Simulation summary

PET-MAD-S 1.6+D3(BJ) (machine-learned potential) gives PtCl3I [C2/m] (-2.4% biaxial strain in the (001) plane) a frequency of the lowest Γ-point optical mode (negative values denote imaginary frequencies) of 53.10 cm⁻¹.
DFT (PBEsol) gives tetragonal LaTaGe [P4/nmm] (in the unit cell of LaZrGe) an intrinsic resistivity at 300 K of 63.5 micro-ohm cm.
DD-r2SCANH predicts that monoclinic NaSr2AcTe2Se2 [P2/m] (under uniaxial strain of +3% in the [010] direction, other dimensions fixed) has a calculated minimum direct band gap of 2.741 eV.
DFT-LDA predicts that monoclinic Mg2Zn3SSe4 [Cm] has a reciprocal of the direction-averaged inverse hole effective mass of 0.342 mₑ.
r2SCAN+SOC gives rhombohedral YNiAuZn [R3m] (ε_biax = +2.25% in the (0001) plane) a cell volume per atom of 18.6 Å3/atom.
hybrid DFT (HSE06) predicts that La2Mn2O3Te2 [Immm] has a calculated band gap of 2.28 eV.
r2SCAN+rVV10 predicts that trigonal HgGeTe [P3m1] has an a of 4.189 Å, a crystallographic density Dx of 8.089 g/cm³, a mean distance to the closest neighbouring atom of 2.868 Å and a mean nearest-neighbour (NN) distance of germanium for a coordination number of 6 of 2.890 Å.
DFT (r2SCAN) predicts that 33R-silicon carbide (ε_biax = -0.5% in the (11-20) plane) (remark: without LO-TO splitting) has a top zone-centre optical mode of 978 cm⁻¹. Measurements on unstrained SiC (3C (zinc blende), F-43m) find a highest zone-centre phonon of 797.5 cm⁻¹ (292 K, FTIR reflectance).
hybrid DFT (HSE06) predicts that In2BNP2 [Cm] has a calculated minimum direct band gap of 0.648 eV.
DFT (r2SCAN) gives orthorhombic Ag2ZnSiS4 [Pmn21] (ε_biax = -1% in the (001) plane) a cell volume per atom of 20.5 Å3/atom.
r2SCAN+rVV10 gives trigonal V3CrSe8 [P-3m1] a spin polarization near the Fermi level of 74.06 %, a frequency of the highest optical mode at Γ in the computed cell of 291.1 cm⁻¹ and a highest spin moment of any atom of 2.810 μ_B.
PET-MAD-S 1.6 (machine-learned potential) gives cubic Au3NbTe4 [P-43m] a cell volume per atom of 30.4 Å3/atom.
AM05 gives tetragonal HfPtPdCu [I-4m2] (ε_biax = +0.8% in the (001) plane) a mean density of states in a window of roughly ±0.2 eV centred on EF of 0.363 states/eV per atom, a ⟨vF⟩ of 5.561 10⁵ m/s, an energy relative to the unstrained structure of 1.531 meV/atom and an average in-plane stress (σxx + σyy)/2 (tensile > 0) of 2.105 GPa.
DFT (PBEsol) predicts that rhombohedral YPdCu4 [R3m] has a B0 of 129 GPa.
PET-OMAD-S (machine-learned potential) predicts that MgAg2Zn3 [P6/mmm] has a frequency of the lowest Γ-point optical mode (negative values denote imaginary frequencies) of -39.88 cm⁻¹.
r2SCAN+rVV10 gives rhombohedral arsenic monoselenide [R-3m] a cell volume per atom of 21.1 Å3/atom. In experiments on AsSe (P21/c), the volume is 26.63 Å³/atom (diffraction).
SOGGA predicts that orthorhombic CoPt2Cu3 [Cmcm] has a net magnetization of 0.25 μB per atom.
PET-OMAD-S (machine-learned potential) predicts that rhombohedral ordered Mg0.6Hg0.4Se [R3m] has a frequency of the lowest Γ-point optical mode (negative values denote imaginary frequencies) of 16.56 cm⁻¹.
DFT (PBEsol) predicts that naquite (iron monosilicide) has a frequency of the lowest Γ-point optical mode (negative values denote imaginary frequencies) of 213.1 cm⁻¹.
DFT (r2SCAN) predicts that trigonal Ga4B2As3Sb3 [P3m1] has a cell volume per atom of 22.7 Å3/atom.
DFT (PBEsol) gives orthorhombic Y4AsBiSb2 [Cmmm] (ε_biax = -2.4% in the (001) plane) a frequency of the lowest Γ-point optical mode (negative values denote imaginary frequencies) of 63.95 cm⁻¹.
DFT (PBEsol) gives In5P2As3 [R3m] a B0 of 60 GPa.
DFT-LDA predicts that tetragonal niobium arsenide [I41md] (remark: without LO-TO splitting) has a top zone-centre optical mode of 276 cm⁻¹. Experiment gives it a highest zone-centre phonon of 268 cm⁻¹ (at room temperature, by Raman spectroscopy, on a single crystal).
hybrid DFT (HSE06) predicts that orthorhombic Nb3V2Cr [Cmmm] has a frequency of the lowest Γ-point optical mode (negative values denote imaginary frequencies) of 115.4 cm⁻¹.